## In3GaSb4 [R3m]
r2SCAN results
density of states within about 0.2 eV of the Fermi level: 0.029 states/eV per atom

## Sn4S6TeSe [Pm]
PBE+D3(BJ) results
formation energy: -0.44 eV per atom

## cubic LuTl3 [Pm-3m]
PBE results
mean Fermi velocity: 6.828 10⁵ m/s
Drude plasma energy (mean over directions): 6.630 eV
resistivity times mean free path, ρλ (mean over directions): 10.81 10⁻¹⁶ Ω m²

## monoclinic Al5Co2MnPtNi [Pm]
r2SCAN results
density of states within about 0.2 eV of the Fermi level: 0.415 states/eV per atom
spin polarisation near the Fermi level: 1.92 %
largest spin moment on one atom: 1.940 μB

## trigonal ordered In0.75Ga0.25Se0.75S0.25 [P3m1], -4.5% biaxial strain parallel to (0001)
PBE+D3(BJ) results
lowest optical phonon at the zone centre (negative if imaginary): 17.92 cm⁻¹

## CsCaI2Br [Pmmm], +1% biaxial strain in the (001) plane
LDA results
energy relative to the unstrained cell: 1.112 meV/atom
mean in-plane stress, positive in tension: 0.477 GPa

## monoclinic PbSiCSn [Cm], at 0.5 GPa
r2SCAN results
volume: 21.2 Å³ per atom

## monoclinic NiWO4 [P2/c], uniaxial strain ε = -2.4% along [100]
PBE results
net magnetic moment: 0.33 μB per atom

## monoclinic LaLuAl2O6 [Pm]
r2SCAN results
formation energy: -3.37 eV per atom

## hexagonal Ca6GaN5 [P6_3/mcm], lattice fixed to that of Sr6GaN5
PBEsol results
theoretical band gap: 0.82 eV

## B2 NiMn [Pm-3m], [001], [110] shear strain component = +1.5%
rSCAN results
density of states within about 0.2 eV of the Fermi level: 0.533 states/eV per atom
spin polarisation near the Fermi level: -40.51 %
largest spin moment on one atom: 3.833 μB
energy relative to the unstrained cell: 1.096 meV/atom
shear stress: 1.767 GPa

## monoclinic InGa3Al2N6 [Cm], +0.75% biaxial strain parallel to (001)
HSE06@PBE results
theoretical smallest direct gap: 2.772 eV

## tetragonal Ba2BiTaO6 [I4/m]
LDA results
hole mass (harmonic mean over directions): 0.400 m_e

## trigonal HfGeSi2O8 [P3m1], at 1.5 GPa
BLYP results
hole mass (harmonic mean over directions): 1.701 m_e

## trigonal ScGeBi3Te7 [P3m1]
GLLB-SC results
hole mass (harmonic mean over directions): 0.321 m_e

## TiTaNbC3 [P-3m1], P-3m1 order with 0% unlike pairs
SevenNet-l3i5 (machine-learned potential) results
formation energy: -0.71 eV per atom

## B2 ZrCo
LDA results
remark: doubtful
volume: 14.9 Å³ per atom
expt.: volume = 16.09 Å³/atom (diffraction)

## trigonal MgCdZnSe3 [P3m1], lattice fixed to that of MgCdZnS3
WC results
mean electron effective mass: 0.13 electron masses

## orthorhombic ScB2N3 [Fmm2]
rVV10 results
formation energy: -1.11 eV per atom

## tetragonal ordered Cu3Ta0.5Nb0.5S4 [P-42m]
PET-OMAD-S (machine-learned potential) results
shear modulus (Hill average): 25.01 GPa
Young's modulus (Hill average): 62.70 GPa
elastic constant C11: 94.97 GPa
elastic constant C12: 16.15 GPa
elastic constant C13: 16.13 GPa
elastic constant C33: 94.87 GPa

## BiSbBr6, 2D slab
PBEsol results
lowest optical phonon at the zone centre (negative if imaginary): 27.77 cm⁻¹

## tetragonal Sr2HfPbO6 [I4/m], lattice fixed to that of Sr2HfRuO6
r2SCAN results
mean distance to the nearest neighbour: 2.109 Å
mean distance from the Pb site to its 6 nearest neighbours: 2.087 Å

## TaRuAgCo [Pmmm]
PBEsol results
volume: 14.1 Å³ per atom

## rhombohedral ordered Ga0.5Al1.5O3 [R3], +1.5% biaxial strain parallel to (0001)
LDA results
strain normal to the (0001) plane: -0.854 %